r2SCAN predicts that hexagonal zinc telluride (ZnTe) (space group No. 181) has a cell volume per atom of 25.9 Å3/atom. In experiments on ZnTe (F-43m), the volume is 28.08 Å³/atom (diffraction). r2SCAN+rVV10 predicts that rhombohedral KSmTe2 (space group No. 166) has a cell volume per atom of 36.2 Å3/atom.